{"formula": "BaCuSb2", "sg": "Cmcm", "case": "(111) surface", "xc": "r2SCAN+rVV10", "surface energy γ [J m-2]": 0.60}
{"formula": "La₇YCu₁₆O₃₂", "sg": "C2", "xc": "HSE06", "remark": "the magnetic order is undecided", "net magnetic moment μ [μB per atom]": 0.00}
{"formula": "Gd₄Si₃S₁₂", "sg": "P2₁/c", "xc": "HSE06", "computed smallest direct gap [eV]": 3.32, "computed SOC-corrected band gap [eV]": 3.04}
{"formula": "beta-MgMoO4", "sg": "C2/m", "xc": "G0W0@r2SCAN (with r2SCAN's spin-orbit coupling added)", "computed difference between the direct and fundamental band gaps (G0W0+SOC) [eV]": 0.04}
{"formula": "half-Heusler ScNiSb", "xc": "HSE06", "computed smallest direct gap [eV]": 1.57, "computed SOC-corrected band gap [eV]": 0.36, "measured": "band gap = 0.38 eV (Arrhenius fit of resistivity)"}
{"formula": "Ba₃OTe₂", "sg": "P4/nmm", "xc": "r2SCAN+rVV10", "K_0 [GPa]": 38}
{"formula": "Ta₂Ni₇", "sg": "C2/m", "case": "(100) facet, NSP calculation", "xc": "r2SCAN", "E_vac − E_F [eV]": 4.49}
{"formula": "Co₅Al₄Si", "sg": "P4/mmm", "xc": "r2SCAN", "theoretical density [g cm⁻³]": 6.42, "E_hull (compound itself excluded from the hull) [meV atom⁻¹]": 15, "cohesive energy per atom [eV atom⁻¹]": 4.79, "electronic density of states at the Fermi level N(E_F) [per eV per atom]": 0.31}